{"compound": "platinum sulfide PtS₂", "space_group": "P6₃mc", "method": "LDA", "c13 [GPa]": 34.99, "c33 [GPa]": 58.61, "c44 [GPa]": 23.36, "VRH Poisson's ratio": 0.278}
{"compound": "barium scandium bismuth oxide Ba₇ScBi₂O₂", "space_group": "I4/mmm", "method": "r2SCAN", "volume [Å^3/atom]": 38.3}
{"compound": "In₄Ag₄Se₅S₃", "space_group": "P1", "system": "(001)-plane biaxial strain: +1%", "method": "PBEsol", "energy relative to the unstrained structure [meV atom⁻¹]": 1.128, "average in-plane stress (σxx + σyy)/2 (tensile > 0) [GPa]": 0.724}
{"compound": "indium aluminum antimonide In₅AlSb₆", "space_group": "Pm", "method": "r2SCANh", "calculated direct band gap [eV]": 0.729}
{"compound": "InTi₂N MAX phase", "method": "r2SCAN", "a [Å]": 3.073, "c-axis length [Å]": 14.04, "crystal density [g/cm^3]": 6.496, "mean nearest-neighbour (NN) spacing [Å]": 2.318, "shortest In–neighbor distance in the first coordination shell [Å]": 2.975, "first-shell In bond distance (max.) [Å]": 3.073, "observed": "a = 3.077, c = 14.021 Å (powder, X-ray diffraction), density = 6.54 g/cm³ (hexagonal, X-ray density)"}
{"compound": "Ag2GeSSe2", "space_group": "Cmc21", "method": "sX-LDA", "calculated bandgap energy [eV]": 0.95}
{"compound": "Ag₂B₂S₃Se", "space_group": "P1", "system": "P1 site ordering, fraction of unlike pairs = 42%", "method": "PET-OMat-S+D3(BJ) (machine-learned potential)", "bulk elastic modulus [GPa]": 88}
{"compound": "cobalt indium sulfide CoIn₂S₄", "space_group": "I4̄", "method": "PBEsol+DMFT", "calculated bandgap energy [eV]": 1.46}
{"compound": "K2SnI6", "space_group": "P4/mnc", "method": "r2SCAN", "enthalpy of formation [eV per atom]": -1.14}
{"compound": "rubidium lithium molybdenum oxide RbLiMoO₄", "space_group": "P6₃", "method": "PBEsol", "calculated direct band gap [eV]": 4.562}
{"compound": "intermetallic TiCoCuZn", "space_group": "F4̄3m", "method": "HSEsol", "magnetic moment [μB/atom]": 0.45}
{"compound": "36H-SiC", "system": "+6.75% shear deformation between [0001] and [112̄0]", "method": "HSE06", "remark": "doubtful: the result may have an error that comes from the set-up or the analysis", "mh* (harmonic average over directions) [m_0]": 0.996, "observed": "unstrained SiC (4H, P63mc): hole mass = 1 m_e (density-of-states)"}
{"compound": "GeFe2O4", "space_group": "Fd-3m", "system": "-2% biaxial strain in the (111) plane", "method": "PET-OMat-S (machine-learned potential)", "volume [Å^3/atom]": 10.8, "observed": "unstrained GeFe2O4 (Fd-3m): volume = 10.63 Å³/atom (diffraction)"}
{"compound": "C₁₂H₁₂Br₂Cl₂AgN₂", "space_group": "P1̄", "method": "HSE06+D3(BJ)", "enthalpy of formation [eV per atom]": -0.10}
{"compound": "intermetallic Ag₂CuAl₃", "space_group": "P4/mmm", "system": "with the lattice vectors of Rh₂CuAl₃", "method": "HSE06", "calculated bandgap energy [eV]": 0.00}
{"compound": "Ag2Tl", "space_group": "Cmcm", "method": "PBEsol", "lowest optical phonon frequency at Γ (imaginary shown as negative) [1/cm]": 52.22}
{"compound": "Ti4IrCo", "space_group": "P4/mmm", "method": "PBEsol", "electronic density of states near the Fermi level (within about 0.2 eV) [states/eV per atom]": 0.626, "degree of spin polarisation around EF [%]": 2.13}
{"compound": "molybdenum chromium carbide Mo₂Cr₃C₂", "space_group": "C2/m", "method": "PBEsol", "bulk elastic modulus [GPa]": 327}
{"compound": "AsSbSeTe₂", "space_group": "C2", "system": "P = 3 GPa", "method": "PBEsol", "volume [Å^3/atom]": 25.7}
{"compound": "chalcopyrite CdSiP₂", "system": "uniaxially strained by -2.4% along [110]", "method": "mTASK", "mh* (harmonic average over directions) [m_0]": 0.386, "observed": "unstrained CdSiP2 (chalcopyrite, I-42d): hole mass = 0.7 m_e"}
{"compound": "Nb5Ge", "space_group": "P-62m", "method": "HISS", "calculated bandgap energy [eV]": 0.00}
{"compound": "iridium silicide IrSi₂", "space_group": "Fm3̄m", "method": "rSCAN", "electronic density of states near the Fermi level (within about 0.2 eV) [states/eV per atom]": 0.299, "average Fermi velocity [10⁵ m/s]": 8.830}
{"compound": "Li₂MgSiS₄", "space_group": "I4̄2m", "method": "DD-r2SCANH", "calculated direct band gap [eV]": 5.349}
{"compound": "intermetallic Co₄PdCu", "space_group": "P6̄", "system": "with the lattice vectors of Co₄NiCu", "method": "HSE06", "magnetic moment [μB/atom]": 1.34}
{"compound": "LaFCl₂", "space_group": "R3m", "system": "P = 8 GPa", "method": "MACE-MPA-0+D3(BJ) (machine-learned potential)", "volume [Å^3/atom]": 19.6}
{"compound": "Y3PdNiCuIn3", "space_group": "P-6", "method": "SevenNet-0 (machine-learned potential)", "c44 [GPa]": 17.66, "VRH Poisson's ratio": 0.417, "aggregate compressional wave velocity VP [km s⁻¹]": 3.707, "shear sound speed (polycrystalline) [km s⁻¹]": 1.397, "ΘD (elastic) [K]": 170.5}
{"compound": "Sr2AsCl", "space_group": "R-3m", "method": "GLLB-SC", "mh* (harmonic average over directions) [m_0]": 0.848}
{"compound": "sodium calcium thallium germanide NaCaTlGe", "space_group": "F4̄3m", "system": "with the lattice vectors of NaCaTlSn", "method": "rev-vdW-DF2", "calculated bandgap energy [eV]": 0.00}
{"compound": "hexagonal-diamond Ge", "space_group": "P63/mmc", "method": "rSCAN", "remark": "doubtful: the gap is so narrow that the bands may be crossed or inverted", "calculated direct band gap [eV]": 0.090}
{"compound": "magnesium titanium carbide MgTi₂C", "space_group": "R3̄m", "system": "+1.8% shear deformation between [112̄0] and [0001]", "method": "PBEsol", "electronic density of states near the Fermi level (within about 0.2 eV) [states/eV per atom]": 0.525, "average Fermi velocity [10⁵ m/s]": 2.628, "energy relative to the unstrained structure [meV atom⁻¹]": 0.167, "shear stress [GPa]": 0.289}
{"compound": "intermetallic Co₂Pt₅Ni₃", "space_group": "C2/m", "system": "(001)-plane biaxial strain: +1.6%", "method": "PBEsol", "calculated bandgap energy [eV]": 0.00}
{"compound": "chromium molybdenum silicide Cr₃Mo₃Si₂", "space_group": "R3̄", "system": "P = 5 GPa", "method": "PBEsol", "electronic density of states near the Fermi level (within about 0.4 eV) [states/eV per atom]": 0.598}